Simulation summary

Rb2HfGe3O9 [#176] was studied in r²SCAN, where its formation enthalpy equals -2.33 eV/atom.
Within r2SCAN+rVV10, GaGeSe [P-3m1] is found to have a ρ_calc of 5.10 g/cm3, a ΔE vs. competing phases of 9 meV per atom and an E_coh of 3.71 eV/atom.
goethite (FeO(OH)) [Pnma] was studied in r²SCAN, where its formation enthalpy equals -1.45 eV/atom. Measurements on FeO(OH) (Pnma) find a formation enthalpy of -559.3 kJ/mol (goethite (α), 298 K).
AgBiP2Se6 [#149] was studied in HSE, where its formation enthalpy equals -0.25 eV/atom.
Th2Te [#194] was studied in r²SCAN, where its formation enthalpy equals -0.61 eV/atom.
SrCo2Ga3Al6 [#191] was studied in r²SCAN, where its net spin moment equals 0.00 μB per atom.
RbKCeTeO6 [#216] was studied in r2SCAN+rVV10, where its atomic volume equals 14.5 Å3/atom.
Within r²SCAN, YPt5 [#191] is found to have a net spin moment of 0.00 μB per atom.
BaBeGeO4 [Cm] was studied in r²SCAN, where its ρ_calc equals 4.65 g/cm3, its ΔE vs. competing phases equals 13 meV per atom and its E_coh equals 5.64 eV/atom.
Within r²SCAN, caesium iodate [#160] is found to have a ρ_calc of 4.96 g/cm3, a ΔE vs. competing phases of -84 meV per atom and an E_coh of 3.11 eV/atom. When CsIO3 (phase not stated) is measured, the density is 4.934 g/cm³ (293 K).
Cs2SrBeI6 [#36] was studied in r²SCAN, where its formation enthalpy equals -1.50 eV/atom.
Within r²SCAN, sodium calcium orthosilicate [#198] is found to have an atomic volume of 12.8 Å3/atom. In experiments on it, the volume is 13.08 Å³/atom (diffraction).
ScTi2PtN [I4/mcm] was studied in r2SCAN+rVV10, where its ρ_calc equals 8.11 g/cm3, its ΔE vs. competing phases equals -35 meV per atom, its E_coh equals 6.46 eV/atom and its electronic density of states at the Fermi level N(E_F) equals 0.29 per eV per atom.
Na2(N3)(OCN) [R3m] was studied in r²SCAN, where its formation enthalpy equals -0.58 eV/atom.
lithium tetrahydridoberyllate [#7] was studied in HSE, where its calculated lowest direct bandgap equals 5.54 eV.
HgAsO3 [#162] was studied in r2SCAN+rVV10, where its ρ_calc equals 6.91 g/cm3, its ΔE vs. competing phases equals -8 meV per atom and its E_coh equals 3.56 eV/atom.
BeGa2I4 [#1] was studied in r2SCAN+rVV10, where its formation enthalpy equals -0.37 eV/atom.
orthorhombic antiperovskite Ca3GeO [#62] was studied in self-consistent phonons (a learned potential corrected by r2SCAN, on DFT's structure as the potential relaxed it when warm), where its SCPH volume V at T = 300 K with an interatomic potential corrected to the r2SCAN level equals 21.16 Å3/atom and its degree of anharmonicity at 300 K (SCPH, machine-learned potential corrected to r2SCAN) equals 0.22. As measured, it has a volume of 21.12 Å³/atom (diffraction).
niobium(II) oxide [#221] was studied in PBEsol, at 300 K with vibrations, where its V(300 K) from PBEsol including phonons equals 12.37 Å3/atom. Experimentally, NbO (Pm-3m) has a volume of 12.44 Å³/atom (diffraction).
Na2PdCuH6 [#225] was studied in GGA-PBEsol, where its ρ_calc equals 4.20 g/cm3 and its electronic density of states at the Fermi level N(E_F) equals 0.12 per eV per atom.
K2AgSb [#160] was studied in r2SCAN with spin-orbit coupling, where its r²SCAN spin-splitting energy ΔE at the VBM equals 0.000 meV, its valence-band-edge Rashba constant calculated with r²SCAN equals 0.01 eV Å, its r²SCAN spin-splitting energy ΔE at the CBM equals 0.000 meV, its Rashba parameter at the conduction band minimum (r2SCAN) equals 0.08 eV Å and its uniaxial spin fraction at the CB edge (r2SCAN) equals 50 %.
tritin tetraoxide [#14] was studied in HISS, where its calculated E_g (HISS) equals 2.93 eV and its calculated difference between the lowest direct and fundamental band gaps (E_dir − E_g) in HISS equals 0.06 eV. In experiments on Sn3O4 (P21/c), the band gap is 2.61 eV (nanostructure, diffuse reflectance).
RbNaHfO3 [#63] was studied in r²SCAN, where its static dielectric constant ε_0 equals 8.4.
Within PBEsol with the coupling to phonons, HfRhSi [#62] is found to have an electronic specific heat coefficient γ of 7.54 mJ/(mol K²).